PBEsol+U run on monoclinic AgBi₃O₆ [P2/m] finished: electron effective mass = 2.05 m_0
HSE06 hybrid DFT run on trigonal IrPt₂Al₂ [P3̄m1] finished: DOS within ~0.2 eV of E_F = 0.205 states/eV per atom, polycrystalline shear modulus in the Voigt-Reuss-Hill approximation = 91.48 GPa, Young's modulus E in the Hill approximation = 238.9 GPa, stiffness matrix element C11 = 336.0 GPa, stiffness matrix element C12 = 149.6 GPa, stiffness matrix element C13 = 138.0 GPa
HISS+SOC run on ilmenite-type CaPbO₃ [R3̄] finished: volume per atom = 14 Å³/atom
HSE06 hybrid DFT run on rhombohedral Y₂Pt₃Cu [R3̄m] finished: DOS within ~0.2 eV of E_F = 0.424 states/eV per atom
DFT (PBEsol) run on tetragonal KCoO₂ [P4/nmm], biaxial ε_∥ = -1%, (001) plane (remark: not the ground state; without LO-TO splitting) finished: ω_max(Γ) = 736 cm^-1
HSE06 hybrid DFT run on cubic CaFeO₃ [Pm3̄m], fixed BaFeO₃ cell finished: lowest ω_opt(Γ) (< 0 if imaginary) = -103.9 cm^-1
SevenNet-0 (machine-learned potential) run on tetragonal BaRh₂GaAs [I4mm], (100)-plane biaxial strain: +1%, cell clamped out of plane finished: lowest ω_opt(Γ) (< 0 if imaginary) = 51.05 cm^-1
r2SCAN meta-GGA run on SrLa2S2F4 [I4/mmm], +0.5% biaxial strain in the (001) plane finished: E_strained − E_unstrained = 0.434 meV atom⁻¹, average in-plane stress (tensile positive) = 0.757 GPa
PET-MAD-S 1.6 (machine-learned potential) run on trigonal GaB₂NAs₂ [P3m1] finished: formation energy from the elements = -0.3 eV atom⁻¹
GFN1-xTB (tight binding) run on 3R-WS₂, biaxial ε_∥ = +2.4%, (0001) plane (remark: doubtful: it relaxed to a cell whose proportions differ from the given one's by over 8%) finished: volume per atom = 18 Å³/atom [measured: unstrained WS2 (R3m): volume 17.74 Å³/atom (diffraction)]
HSE12s run on tetragonal Ni₂PdIn [P4/mmm], fixed Ni₂AuIn cell finished: magnetization M = 0.5 μB/atom
r2SCAN meta-GGA run on tetragonal GeS₂ [I4̄2d], uniaxial [110] strain of +2.4%, laterally clamped finished: E_strained − E_unstrained = 1.152 meV atom⁻¹, uniaxial stress (tension positive) = 0.798 GPa